1. Ga4PAsSb2 (P3m1): PET-MAD-S 1.6 (machine-learned potential) ΔHf -0.29 eV atom⁻¹
2. CsInTe3 (P2_1/c): PBEsol ΔHf -0.53 eV atom⁻¹
3. ZrPtSe4 (P-3m1), -2% uniaxial strain along [11-20]: PBE+D3(BJ) unit cell dimension a 3.726 Å, lattice constant c 11.14 Å, crystal density 7.566 g cm⁻³, mean NN distance 2.593 Å, shortest Pt nearest-neighbour distance 2.506 Å, maximum distance from Pt to its first-shell neighbors 2.517 Å
4. A15 Cr3Si: PET-OMat-S (machine-learned potential) atomic volume 11.5 Å3/atom; vs measured: volume = 11.81 Å³/atom (diffraction)
5. SrBi2O6 (P-31m): BLYP atomic volume 17.8 Å3/atom; vs measured: volume = 15.77 Å³/atom (diffraction)
6. In2Ga2P3Sb (Pm): PET-MAD-S 1.6 (machine-learned potential) atomic volume 24.8 Å3/atom
7. Mo2S2SeTe (P3m1): PBE calculated bandgap 0.37 eV
8. ZrSe2, isolated sheet: rSCAN electron affinity χ 5.60 eV
9. Ga7AlN8 (Cm), -1.5% uniaxial strain along [010]: PBE maximum distance from N to its first-shell neighbors 1.979 Å, average lateral strain 0.345 %
10. InGa3N3Sb (Pmm2), +0.8% uniaxial strain along [100]: PBE unit cell dimension a 3.289 Å, b-axis length 7.878 Å, lattice constant c 4.976 Å, crystal density 6.283 g cm⁻³, mean NN distance 2.136 Å, shortest Sb nearest-neighbour distance 2.737 Å
11. Ta3WMo2 (Amm2), -0.75% uniaxial strain along [010]: r2SCAN unit cell dimension a 3.209 Å, b-axis length 4.604 Å, lattice constant c 13.55 Å, crystal density 15.23 g cm⁻³, mean NN distance 2.733 Å, shortest W nearest-neighbour distance 2.703 Å
12. thortveitite-type In2Si2O7, +2% biaxial strain in the (001) plane: PBEsol unit cell dimension a 6.766 Å, b-axis length 8.832 Å, lattice constant c 4.642 Å, crystal density 4.896 g cm⁻³, mean NN distance 1.729 Å, shortest Si nearest-neighbour distance 1.625 Å; vs measured: In2Si2O7 (C2/m): a = 6.626, b = 8.604, c = 4.707 Å (single crystal, 300 K, single-crystal X-ray diffraction, on the paper's own axes); unstrained In2Si2O7 (C2/m): density = 5112 kg/m³